DFT results

| formula | space group | system | measured | theory | remark | ΔEf [eV/atom] |
|---|---|---|---|---|---|---|
| AlBN2 | No. 38 | - | - | rev-vdW-DF2 | - | -1.0 |
| Be2YN2Cl | P-6m2 | - | - | MS2 | - | -1.0 |
| Si4GeCSn2 | Pm | - | - | DFT-r2SCAN | doubtful: it includes the strain energy of another functional's geometry | 0.3 |
| FePt | Pm-3m | - | FePt (P4/mmm): formation enthalpy -45.9 kJ/mol (give or take 0.02) | DFT-PBEsol | not the ground state | 0.0 |
| Mg2Zn2S3Se | No. 1 | P1-ordered, unlike-pair fraction 67% | - | PET-OMat-S (machine-learned potential) | - | -1.1 |
| Zr6BiSb | No. 187 | - | - | PET-OMat-S (machine-learned potential) | - | -0.3 |
| delafossite LaCuO2 | R-3m | - | - | MACE-MPA-0 (machine-learned potential) | - | -2.5 |
| CdInGaSe4 | No. 16 | - | - | DFT-PBEsol | - | -0.5 |
| molybdic anhydride-II | No. 11 | - | MoO3 (Pnma): formation enthalpy -176.5 kcal/mol (291 K) | rVV10 | - | -2.1 |
| Ge2N2O | No. 44 | - | - | MACE-MPA-0 (machine-learned potential) | - | -0.6 |
| Hf2ZrTiSe8 | P-42m | - | - | MACE-MPA-0 (machine-learned potential) | - | -1.0 |
| BaCaPd4P4 | No. 139 | - | - | DFT-PBEsol | - | -0.8 |
| Ti2Si3C3Sn2 | No. 160 | - | - | PET-OMat-S (machine-learned potential) | doubtful: it includes the strain energy of another functional's geometry | 0.3 |
| tantalum monoarsenide | No. 194 | - | - | SCAN | doubtful: it includes the strain energy of another functional's geometry | -0.5 |
| ordered In0.75Al0.25As | No. 160 | - | - | MACE-MPA-0 (machine-learned potential) | - | -0.3 |
| Ta4W4SiCN4 | No. 21 | - | - | DFT-r2SCAN | doubtful: it includes the strain energy of another functional's geometry | -0.2 |